Calculated properties

| Crystal | Symmetry | System | expt. | Method | Remark | Result |
|---|---|---|---|---|---|---|
| Sc2CH2 | P-3m1, No. 164 | +1% biaxial strain in the (0001) plane | - | r2SCAN+rVV10 | - | atomic volume 10.9 Å³ per atom |
| AgCuSe4O10 | P-1, No. 2 | - | - | r2SCAN+D3(BJ) | - | magnetization M 0.00 Bohr magnetons per atom |
| Sn2Cd2P3Sb | C2, No. 5 | +1.5% biaxial strain in the (010) plane | - | vdW-DF-cx | doubtful: the gap is so narrow that the bands may be crossed or inverted | calculated minimum vertical band gap 0.076 eV |
| NaMnCl3 | R-3 | - | volume = 23.36 Å³/atom (diffraction) | SevenNet-l3i5 (machine-learned potential) | - | atomic volume 24.0 Å³ per atom |
| intermetallic MgTiIrZn | F-43m, No. 216 | - | - | r2SCAN | - | electrical resistivity at 300 K 38.5 μΩ cm |
| Li2TeSeO6F2 | Cm, No. 8 | - | - | vdW-DF3-opt2 | doubtful | hole effective mass (harmonic mean over directions) 5.935 m_0 |
| Ti2VSi3 | Amm2 | - | - | LDA | - | ΔH_f -0.54 eV/atom |
| MgCu2SiSe4 | Pmn21 | - | volume = 21.98 Å³/atom (293 K, diffraction) | r2SCAN | - | atomic volume 22.0 Å³ per atom |
| IrO2 (iridium(IV) oxide) | P42/mnm, No. 136 | +2% uniaxial strain along [110] | - | r2SCAN | - | mean ε_trans -0.329 % |
| WVS2Se2 | Cm, No. 8 | on the lattice of MoWS2Se2 | - | r2SCAN+SOC | - | density of states within about 0.2 eV of the Fermi energy 0.473 states/eV per atom |
| intermetallic Sc3Pd2Zn | P4/mmm, No. 123 | - | - | rev-vdW-DF2 | doubtful: the average over energy may be far from the value at the Fermi level itself, and can even change the other way | density of states within about 0.2 eV of the Fermi energy 0.652 states/eV per atom |
| MgCd2As2 (magnesium cadmium arsenide) | P-3m1, No. 164 | - | - | r2SCAN | - | hole effective mass (harmonic mean over directions) 0.374 m_0 |